DFT results

Within HSE06+BSE, rhombohedral ordered Sn$_{0.25}$Ge$_{0.75}$O$_2$ (No. 148) is found to have a RI at 589 nm (incl. excitons) of 2.211.
rhombohedral Ba3 Mg1 O4 (No. 167) was studied in G0W0+BSE, where its RI at 589 nm (incl. excitons) equals 2.047.
Within HSE06+BSE, monoclinic Lu2 O7 Si2 (No. 14) is found to have a RI at 589 nm (incl. excitons) of 1.835. Experiment gives Lu2 O7 Si2 (C2/m) a refractive index of 1.74 (Ce-doped).
rhombohedral Al1 B1 N2 (No. 160) (+1.5% shear strain between [1-100] and [0001]) was studied in G0W0+BSE, where its RI at 589 nm (incl. excitons) equals 2.232.
orthorhombic MgSiN2 (Pna21) (+0.8% biaxial strain in the (001) plane) was studied in HSE06+BSE, where its RI at 589 nm (incl. excitons) equals 2.151.
monoclinic C3 Cd2 N6 Zn1 (No. 12) (-1% biaxial strain in the (010) plane) was studied in HSE06+BSE, where its RI at 589 nm (incl. excitons) equals 2.185.
rhombohedral As1 H1 Mg2 (No. 166) (on the lattice of Mg2PH) was studied in HSE06+BSE, where its RI at 589 nm (incl. excitons) equals 2.790.
Within G0W0+BSE, Rb2NaLiSe2 (P-4m2) (on the lattice of Cs2NaLiSe2) is found to have a RI at 589 nm (incl. excitons) of 2.108.
monoclinic Al2 O3 (No. 12) was studied in G0W0+BSE, where its RI at 589 nm (incl. excitons) equals 1.769. Experiment gives Al2 O3 (corundum, R-3c) a refractive index of 1.76 (average value).
Within HSE06+BSE, cubic ordered Ba$_{0.25}$Sr$_{0.75}$O (No. 221) (at 4 GPa) is found to have a RI at 589 nm (incl. excitons) of 2.020.
monoclinic As2 O7 Zn2 (No. 12) (at 15 GPa) was studied in HSE06+BSE, where its RI at 589 nm (incl. excitons) equals 1.896.
Within HSE06+BSE, HfZrO4 (Pmn21) (-1.5% uniaxial strain along [100]) is found to have a RI at 589 nm (incl. excitons) of 2.423.
Within G0W0+BSE, tetragonal Ge1 O4 Zn2 (No. 121) is found to have a RI at 589 nm (incl. excitons) of 1.797. Measurements on Ge1 O4 Zn2 (R-3) find a refractive index of 1.769 (at 589 nm, middle principal value).
Mg2SeTe (I-42d) was studied in HSE06+BSE, where its RI at 589 nm (incl. excitons) equals 2.571.
Within G0W0+BSE, orthorhombic N2 O1 Si2 (No. 36) (+1.6% biaxial strain in the (100) plane, other dimensions held) is found to have a RI at 589 nm (incl. excitons) of 1.851. When unstrained N2 O1 Si2 (Cmc21) is measured, the refractive index is 1.74 (at 589 nm, least principal value).
tetragonal Al1 Bi1 O3 (No. 99) was studied in G0W0+BSE, where its RI at 589 nm (incl. excitons) equals 2.433.
trigonal Mg1 O6 Zn5 (No. 164) (+1% uniaxial strain along [0001]) was studied in HSE06+BSE, where its RI at 589 nm (incl. excitons) equals 2.104.
MgCdZn2S4 (P-42m) (+2% biaxial strain in the (001) plane) was studied in HSE06+BSE, where its RI at 589 nm (incl. excitons) equals 2.584.
Within HSE06+BSE, orthorhombic B2 Cd1 O4 (No. 66) (-1.6% uniaxial strain along [100]) is found to have a RI at 589 nm (incl. excitons) of 1.878.
Within HSE06+BSE, tetragonal Cl4 H2 K1 Rb1 (No. 97) is found to have a RI at 589 nm (incl. excitons) of 1.768.
Within HSE06+BSE, orthorhombic C1 N1 (No. 58) is found to have a RI at 589 nm (incl. excitons) of 2.277. Measurements on C1 N1 (Pbca) find a refractive index of 1.462 (film, at 670 nm, 100 K, two-laser interferometry).
davemaoite (CaSiO$_3$) (No. 221) (+1% uniaxial strain along [001]) was studied in HSE06+BSE, where its RI at 589 nm (incl. excitons) equals 1.968. Experiment gives unstrained CaSiO3 (pseudowollastonite) a refractive index of 1.615 (at 589 nm, anisotropic crystal).
Within HSE06+BSE, cubic AlN (No. 216) (at 1.5 GPa) is found to have a RI at 589 nm (incl. excitons) of 2.259. Experiment gives AlN (P63mc) at ambient pressure a refractive index of 2.11 (at 1550 nm, 300 K).
Within G0W0+BSE, rhombohedral Cl3 Ge1 H4 N1 (No. 146) (at 0.5 GPa) is found to have a RI at 589 nm (incl. excitons) of 1.925.
GaS (R-3m) (-3% uniaxial strain along [11-20]) was studied in HSE06+BSE, where its RI at 589 nm (incl. excitons) equals 2.773. Experiment gives unstrained GaS (P63/mmc) a refractive index of 2.715 (at 633 nm).
8H-SiC (No. 186) (-1.5% uniaxial strain along [0001]) was studied in HSE06+BSE, where its RI at 589 nm (incl. excitons) equals 2.718. Experiment gives unstrained SiC (phase not stated) a refractive index of 2.6 (at 1550 nm, approximate).
tetragonal Cd1 N2 Si1 (No. 122) was studied in HSE06+BSE, where its RI at 589 nm (incl. excitons) equals 2.443.
tetragonal LiBO$_2$ was studied in HSE06+BSE, where its RI at 589 nm (incl. excitons) equals 1.715.
α-CdSO4 (Pmn21) (8 GPa) was studied in HSE06+BSE, where its RI at 589 nm (incl. excitons) equals 1.822.
tetragonal Be1 Mg3 Se4 (No. 121) was studied in G0W0+BSE, where its RI at 589 nm (incl. excitons) equals 2.314.
Within G0W0+BSE, orthorhombic Ba1 La2 O4 (No. 63) is found to have a RI at 589 nm (incl. excitons) of 2.110.
Within G0W0+BSE, trigonal Al1 B2 N3 (No. 156) is found to have a RI at 589 nm (incl. excitons) of 2.196.